antifluorite K2Se by PET-OMAD-S+D3(BJ) (machine-learned potential) → V/N 34.5 Å³/atom [experimental value: volume = 37.69 Å³/atom (diffraction)]
HfLi2O3 (C2/m), +3% biaxial strain parallel to (001), zero out-of-plane strain by GW (G0W0 from PBEsol) → theoretical E_g^dir 6.691 eV
SnMn3 (I4/mmm), +3.6% biaxial strain parallel to (001), zero out-of-plane strain by PBEsol → D(E) averaged from about 0.2 eV below to about 0.2 eV above E_F 0.628 states/eV per atom, average band velocity magnitude at E_F 2.518 10⁵ m/s, near-E_F spin polarization -64.84 %, largest atomic spin magnetic moment 3.319 μ_B, E(ε) − E(0) 32.48 meV atom⁻¹, mean biaxial stress (tension positive) 9.976 GPa [experimental value: unstrained SnMn3 (phase not stated): ordered moment = 3 μB (for Mn, approximate, non-collinear 120 degree order)]
Ru9Mo (P-6m2) by revPBE → D(E) averaged from about 0.2 eV below to about 0.2 eV above E_F 0.865 states/eV per atom
NaO4I (I4_1/a), uniaxial strain ε = -1.2% along [110] by CHGNet 0.3.0 (machine-learned potential) → V/N 14.4 Å³/atom [experimental value: unstrained NaO4I (I41/a): volume = 14.18 Å³/atom (diffraction)]
MgSr2BaGe2O8 (P-3m1), fixed BaSr2MgSi2O8 cell by rigid-ion Morse (force field) → wavenumber of the lowest-lying optical phonon at the Brillouin zone centre (negative if imaginary) -100.3 cm⁻¹
Cd6S3SeTe2 (P3m1), uniaxial strain ε = -0.75% along [11-20] by PET-OMAD-S (machine-learned potential) → E(ε) − E(0) 0.205 meV atom⁻¹, σ (uniaxial, tension positive) -0.309 GPa
MnK6Te4 (P6_3mc), FM by PBEsol → ΔH_f -0.87 eV atom⁻¹
Al3Ga4As7 (Cm), Cm-type order, 43% pairs of dissimilar atoms by MACE-MPA-0 (machine-learned potential) → ΔH_f -0.41 eV atom⁻¹
LaPt4In (F-43m) by PBEsol → D(E) averaged from about 0.2 eV below to about 0.2 eV above E_F 0.471 states/eV per atom
Ga2CS (R3m) by MACE-MPA-0 (machine-learned potential) (remark: without LO-TO splitting) → maximum zone-center phonon frequency (no LO-TO splitting) 457 cm⁻¹
SnGeTe2 (C2/m), R-3m-ordered by HSE06 (remark: doubtful: it includes the strain energy of another functional's geometry) → E − E(C2 ordering) 10.87 meV atom⁻¹
In2Al3P2As3 (R3m), -0.5% biaxial strain in the (11-20) plane by GFN1-xTB (tight binding) → E(ε) − E(0) -1.811 meV atom⁻¹, mean biaxial stress (tension positive) 0.788 GPa
TaHf2GeO8 (Pmm2) by rSCAN → theoretical E_gap 0.00 eV
CrWN2 (P-3m1) by r2SCAN (remark: doubtful) → D(E) averaged from about 0.2 eV below to about 0.2 eV above E_F 0.635 states/eV per atom, average band velocity magnitude at E_F 4.607 10⁵ m/s
MoS2, sheet, +1% biaxial strain in its plane by MACE-MPA-0+D3(BJ) (machine-learned potential) → E(ε) − E(0) 3.658 meV atom⁻¹, average in-plane stress σ_2D (+ tensile, − compressive) 1.950 N/m
SnCdO3 (C2/m), +2% isotropic strain within the (010) plane by SevenNet-l3i5 (machine-learned potential) → V/N 14.9 Å³/atom
Si3V2CN4 (R-3m) by LDA → V/N 8.6 Å³/atom
Sr4MgV3O12 (P1) by PBE+U → cell length a 6.812 Å, unit cell dimension b 6.815 Å, length of lattice vector c 6.815 Å
double perovskite Cs2AgInF6 (Fm-3m), -3% uniaxial strain along [001] by r2SCAN → crystal density 5.426 g/cm³, average nearest-neighbor distance 2.328 Å, d_min(Ag–first shell) 2.315 Å, distance from silver to the furthest atom in its first coordination sphere 2.489 Å, mean ε_trans 1.167 %
YAlO3 (R3m) by TPSS → average electron effective mass 0.48 mₑ
ScInN2 (Pm), -1.5% uniaxial strain along [100] by PBEsol → cell length a 5.517 Å, unit cell dimension b 3.256 Å, length of lattice vector c 7.882 Å, crystal density 6.607 g/cm³, average nearest-neighbor distance 2.239 Å, d_min(N–first shell) 2.190 Å
Lu (P63/mmc) by r2SCAN → wavenumber of the lowest-lying optical phonon at the Brillouin zone centre (negative if imaginary) 69.18 cm⁻¹
CsCoSn3O8 (Cm) by PBE+U → theoretical E_g sampled on the k-grid (possibly larger than the full-zone gap, set to 0 when less than 0.1 eV) 0.97 eV
CuAu-ordered AlGaAs2 by optB88-vdW → average electron effective mass 0.05 mₑ
Ni3Pt2Co3 (P4mm) by rev-vdW-DF2 → D(E) averaged from about 0.2 eV below to about 0.2 eV above E_F 1.202 states/eV per atom, near-E_F spin polarization -58.22 %, largest atomic spin magnetic moment 1.766 μ_B
CeTe3, freestanding sheet, in-plane ε_xx = ε_yy = -2% by PBE (remark: doubtful) → D(E) averaged from about 0.2 eV below to about 0.2 eV above E_F 1.596 states/eV per atom, near-E_F spin polarization 82.20 %
NiPd (P-3m1) by PBEsol → V/N 12.7 Å³/atom
cinnabar-type HgTe by GW (G0W0 from PBE) → theoretical E_g^dir 1.156 eV [experimental value: HgTe (F-43m): band gap = 0 eV (a semimetal, at an unstated temperature)]
Ga3ScO6 (R3), on the lattice of Ga3AlO6 by MACE-MPA-0 (machine-learned potential) → incompressibility 269 GPa
AlCsO2 (Fd-3m) by PBE → average electron effective mass 0.34 mₑ
GeBi2Sb2Te7 (P-3m1), +3% isotropic strain within the (0001) plane by LDA → E(ε) − E(0) 12.82 meV atom⁻¹, mean biaxial stress (tension positive) 2.116 GPa